With HSE06 hybrid DFT, we obtain for KAuSe2 (P4/mbm) an average volume per atom of 28.6 A^3/atom. Measurements on it find a volume of 27.16 Å³/atom (diffraction).
Calculations on Cu2MnO4 (Imma) (compare: mixture) with DFT (PBE) yield a volume per atom (PBE) of 10.33 A^3/atom, a GGA-PBE formation energy E_form of -1.016 eV/atom and a highest PBE-calculated magnetic moment on any atom of 2.38 Bohr magnetons.
Calculations on vanadium monosulfide (VS) (P63/mmc) with r2SCAN+rVV10 yield a density ρ of 4.46 g/cm^3 and an atomization energy per atom of 5.34 eV/atom. Experiment gives it a density of 4.89 g/cm³ (hexagonal, theoretical density).
With r2SCAN+D4, we obtain for LuAgSe2 (P-421m) an average volume per atom of 23.2 A^3/atom.
With r2SCAN+rVV10, we obtain for AgPbAsSe3 (Cm) a density ρ of 7.16 g/cm^3, a formation energy ΔEcp relative to the most competing phases of 53 meV per atom and an atomization energy per atom of 3.17 eV/atom.
Calculations on BeB2C2 (P-4m2) with DFT (PBE) yield a density ρ of 2.88 g/cm^3 and an atomization energy per atom of 6.34 eV/atom.
With r2SCAN+rVV10, we obtain for K3OsN3 (R-3c) a ΔEf of -0.24 eV/atom.
Calculations on Rb2CrCl4 (Cmce) with a test of r2SCAN+U's magnetic order (no splitting calculated) yield a mean altermagnetic spin-splitting energy calculated with the HSE06 hybrid functional of 0.000 eV.
With r2SCAN meta-GGA, we obtain for LaY2Ge6 (Imma) an average volume per atom of 22.2 A^3/atom.
With DFT (PBE), we obtain for CaLu2Te4 (R-3m) a density ρ of 6.15 g/cm^3, a formation energy ΔEcp relative to the most competing phases of 44 meV per atom and an atomization energy per atom of 4.21 eV/atom. Measurements on CaLu2Te4 (rhombohedral) find a density of 6.42 g/cm³.
Calculations on Ni3UO6 (R-3) with r2SCAN+rVV10 yield a maximum local moment m_max of 1.59 Bohr magnetons, a saturation magnetisation μ_0M_s of 0.21 T and a lowest energy among non-FM spin configurations, referenced to FM of -13.9 meV per magnetic atom.
With r2SCAN+U, we obtain for TiTcO4 (Cmmm) a density ρ of 5.38 g/cm^3.
With DFT (PBE), we obtain for NaTlO2 (R-3m) (species: O2, start: crystal) an O2 release energy of 2.72 eV per molecule and a relative mass loss Δm/m0 for the first O2 release step of 6.2 %.
With the Bethe-Salpeter equation (on r2SCAN's bands), we obtain for RaSrI4 (P21) a S1 exciton binding energy (BSE) of 0.552 eV.
With DFT (PBE), we obtain for BaFeF4 (Cmc21) a maximum local moment m_max of 3.29 Bohr magnetons, a saturation magnetisation μ_0M_s of 0.00 T and a lowest energy among non-FM spin configurations, referenced to FM of -42 meV per magnetic atom. Measurements on it find an ordered moment of 4.2 μB (for Fe).
With r2SCAN meta-GGA, we obtain for Cu5V2O10 (C2/m) a ΔEf of -1.45 eV/atom.